Simulation summary

Sc4InAl2N7 in Cm, neutral Sc vacancy (site 4 of 4), 42-atom cell
functional: WC
largest atomic spin magnetic moment: 0.362 μ_B

6H-zinc sulfide in P63mc, neutral V_Zn defect (site 1 of 3), 36-atom cell
functional: LDA
largest atomic spin magnetic moment: 0.000 μ_B

VNbO4 in I41/a, (001) surface, 12.6 Å film
functional: r²SCAN+D3(BJ)-ATM
largest atomic spin magnetic moment: 1.626 μ_B

PbFe2SnO6 in Pmn21, (010) surface, 11.0 Å film
functional: HSE06
remark: not the ground state
largest atomic spin magnetic moment: 4.060 μ_B

BaYb2NiO5 in Immm
functional: HSE06
largest atomic spin magnetic moment: 1.629 μ_B

ClH2O2Tb(010) slab in P21/m, 3.6 Å film
functional: HSE03
remark: not the ground state
largest atomic spin magnetic moment: 5.885 μ_B

K2MnHgCl6 in P-1
functional: r²SCAN
remark: not the ground state
largest atomic spin magnetic moment: 4.519 μ_B

Bi2CeLi3(10-10) slab in P-3m1, 12.1 Å film
functional: HSE06
largest atomic spin magnetic moment: 0.996 μ_B

nickel trifluoride (NiF3) in R-3, (11-20) surface plane, 4.8 Å film
functional: HSE06
largest atomic spin magnetic moment: 0.944 μ_B

FeBi2SnO6 in P21/c, (010) surface, 6.0 Å film
functional: r²SCAN+rVV10
largest atomic spin magnetic moment: 3.450 μ_B

NdP in Fm-3m
functional: mTASK
largest atomic spin magnetic moment: 2.911 μ_B
experiment: ordered moment = 1.83 μB (for Nd, by neutron diffraction, on a powder)

Br6CuZr in C2
functional: LDA
largest atomic spin magnetic moment: 0.357 μ_B

Ba2HO6Os in Cm
functional: r²SCAN+rVV10
remark: not the ground state
largest atomic spin magnetic moment: 0.434 μ_B

Ca2InO6Os in P21/c
functional: LDA
remark: not the ground state
largest atomic spin magnetic moment: 1.799 μ_B

FeNi7 in P-6m2, Ag_Ni defect (site 1 of 4), 3.57% Ag
functional: PBEsol
largest atomic spin magnetic moment: 2.423 μ_B

CrGe2F6 in P-1
functional: r²SCAN+rVV10
largest atomic spin magnetic moment: 3.326 μ_B